Calculated properties

With HSE06, we obtain for Cu2MgTiO4 in C2/m a computed E<sub>g</sub>^dir of 2.15 eV.
Calculations on a neutral missing N atom in N8 Y1 Zr5 in I-4 with r2SCAN yield a change in total cell magnetization due to one vacancy of 0.00 μB.
With PBE0, we obtain for H1 O1 Y1 in P2<sub>1</sub>/c a computed E<sub>g</sub>^dir of 5.61 eV, a density ρ of 4.23 g cm⁻³ and a decomposition energy (negative if stable) of 44 meV atom⁻¹.
Calculations on Ta1 Te4 in P4/ncc with r2SCAN+rVV10 yield an average volume per atom of 30 Å³/atom. As measured, Ta1 Te4 (P4cc) has a volume of 28.89 Å³/atom (diffraction).
With r2SCAN, we obtain for O5 Sc3 Sr1 in Cmcm a net magnetization of 0.0 μB/atom.
Calculations on NiCuSb2 in P-3m1 with r2SCAN yield an average volume per atom of 18 Å³/atom. Measurements on NiCuSb2 (P-3m1) find a volume of 18.26 Å³/atom (diffraction).
Calculations on O8 Rb1 Ti5 in Pm with r2SCAN yield an average volume per atom of 13 Å³/atom.
With r2SCAN, we obtain for CaPdTl2 in Cmcm a density ρ of 9.59 g cm⁻³, a decomposition energy (negative if stable) of -8 meV atom⁻¹, a cohesive energy of 3.06 eV per atom and a density of states at the Fermi energy of 0.46 per eV per atom.
Calculations on a dilute Cu solute in Hf2CN in R-3m with r2SCAN yield a solution energy of Cu relative to its pure element of 1.88 eV, a ΔH<sub>sol</sub>(Cu) at saturation of 1.88 eV, a change in crystal volume on incorporating a single copper impurity of 0.2 Å^3 and an enthalpy of solution at saturation relative to that from the pure element of 0.00 eV.
Calculations on Fe1 N2 Ti1 in Pmma with r2SCAN yield an average volume per atom of 11 Å³/atom.
Calculations on Nb1 Sn1 Ta14 in Cmmm with r2SCAN yield a net magnetization of 0.0 μB/atom.
With r2SCAN+rVV10, we obtain for SrPtSi in P213 a heat of formation of -1.1 eV per atom.
Calculations on Al1 O3 Pr1 in I4/mcm with HSE06 (remark: 4f levels left out) yield a computed E<sub>g</sub>^dir of 4.64 eV and a computed E<sub>g</sub> (with SOC) of 4.63 eV.
With r2SCAN, we obtain for S24 Sc4 Zr9 in C2/m an average volume per atom of 24 Å³/atom.
Calculations on Al1 Be1 Er1 in P6<sub>3</sub>mc with a learned potential, on a structure that the potential relaxed and DFT didn't yield a V<sub>MLIP</sub> (MLIP-relaxed geometry, not DFT-relaxed) of 18.17 Å³/atom, an E<sub>f</sub> (MLIP energy and geometry, not DFT-relaxed) of -0.308 eV per atom and an energy relative to competing phases from a machine-learning potential, on a geometry optimized with the potential but not with DFT of 55 meV atom⁻¹.
With r2SCAN, we obtain for Al3 Be1 C36 Li1 Si33 in Cm an average volume per atom of 10 Å³/atom.
Calculations on Cr1 Nb1 O4 in I4<sub>1</sub>md with r2SCAN yield a shear modulus of elasticity of 107 GPa and an elastic modulus of 278 GPa. Measurements on Cr1 Nb1 O4 (alloy, P42/mnm) find a shear modulus of 100 GPa and a Young's modulus of 253 GPa.
With r2SCAN+rVV10, we obtain for TlInUS3 in Cmcm (remark: the magnetic order is undecided) a site magnetic moment (max.) of 2.03 μB, a saturation magnetisation μ_0M_s of 0.00 T and an energy of the lowest non-ferromagnetic order relative to the ferromagnetic state of -1 meV per magnetic atom.
With r2SCAN+rVV10, we obtain for the (100) face of As2 Mg1 O10 Ti2 in P2<sub>1</sub>/c (against: Si) a semilocal ionization energy of 8.65 eV and an EA (semi-local DFT) of 4.90 eV.
Calculations on Li1 O2 Tl1 in I4<sub>1</sub>/amd with r2SCAN+rVV10 yield a shear modulus of elasticity of 45 GPa and an elastic modulus of 116 GPa.
Calculations on Al1 O3 Sc1 in R3c with LDA yield a K<sub>0</sub> of 201 GPa. In experiments on Al1 O3 Sc1 (Pnma), the bulk modulus is 218 GPa (isothermal equation of state from diffraction to 5.2 GPa).
With r2SCAN, we obtain for Co2 Fe1 in Fmmm a net magnetization of 2.2 μB/atom.
With vdW-DF-cx, we obtain for I9 Ir1 Rb3 Rh1 in P-6m2 a computed band-gap energy of 0.8 eV.
Calculations on the (11-20) face of Al1 La1 O6 Sr1 Ti1 in R3 with r2SCAN yield a surface energy γ of 1.4 J m⁻².